Computed values

Formula, Symmetry, System, Functional, Mean atomic volume [Å^3/atom], experimental value
hexagonal MnMoF6, P6_3/mmc, -, PET-OMat-S (machine-learned potential), 14, -
HfZrS3Te, P3m1, -, rev-vdW-DF2, 24, -
orthorhombic UWB4, Cmmm, (001) plane strained biaxially by +1%, GGA-PBEsol, 10, -
HfCr2AlC2, P63/mmc, -, PET-OMat-S (machine-learned potential), 12, -
C54 TiGe2, Fddd, uniaxial strain ε = +1% along [100], HISS+SOC, 16, unstrained TiGe2 (Fddd): volume = 15.97 Å³/atom (diffraction)
tetragonal BeCaTe2, I-42d, -, HSE, 29, -
monoclinic Ca2RuAg3O6, C2/m, -, GGA-PBEsol, 15, -
Pb6SSeTe4, Cm, -, r²SCAN, 33, -
AmOCl, P4/nmm, -, HSE, 18, volume = 18.08 Å³/atom (diffraction)
rhombohedral MgLa2ZrO6, R-3, -, GGA-PBEsol, 13, -
ZnMoO3, R3c, -, r²SCAN, 11, -
rhombohedral In4SnSe8, R3m, uniaxial strain ε = +3% along [1-100], PET-OMAD-S (machine-learned potential), 27, -
monoclinic IrNiAg3Ru2, Cm, -, r²SCAN, 15, -
orthorhombic Mn3Co2Ni7, Pmmm, 12 GPa, MACE-MPA-0 (machine-learned potential), 11, -
monoclinic Hf2ZrVMn2Si4, Cm, uniaxial strain ε = +0.8% along [010], GGA-PBEsol, 15, -
SnSiO4, P312, -3% biaxial strain in the (0001) plane, CHGNet 0.3.0 (machine-learned potential), 19, -
monoclinic Al8PAs3Sb4, C2, -, MACE-MPA-0 (machine-learned potential), 26, -
trigonal PbZn5Se6, P3m1, -, SevenNet-0 (machine-learned potential), 26, -
tetragonal La2Pd4GaAl3, P-4m2, uniaxial strain ε = -2.4% along [001], HSE, 20, -
tetragonal Li4Cl2IBr, I-4, -, GGA-PBEsol, 24, -
monoclinic Bi3AsS3Te3, Pm, -, rev-vdW-DF2, 29, -
monoclinic Hf2CN, C2/m, -, PET-OMat-S (machine-learned potential), 12, -
tetragonal La2Lu2In2O, I4/mmm, -, MACE-MPA-0 (machine-learned potential), 26, -
Hg2Zn2S3Te, R3m, -0.5% biaxial strain in the (11-20) plane, r²SCAN, 25, -
cubic BeHg3S4, P-43m, 0.5 GPa, r²SCAN, 22, -
orthorhombic Ru2Co3Rh, Pmm2, -, r²SCAN, 13, -
rhombohedral NiTe2, R-3m, -, HSE06+D3(BJ), 24, NiTe2 (P-3m1): volume = 22.94 Å³/atom (diffraction)
rhombohedral Li7TaO6, R3, -, PET-OMat-S+D3(BJ) (machine-learned potential), 9, -
cubic He, Im-3m, -, LDA, 10, -
tetragonal WNi5Al4, P4/mmm, (001) plane strained biaxially by +3%, r²SCAN, 12, -
In3Ga4P6As, Cm, -1.5% biaxial strain in the (100) plane, GGA-PBEsol, 22, -
ZnGaNO, Pca21, +3% uniaxial strain along [100], PET-OMat-S (machine-learned potential), 12, -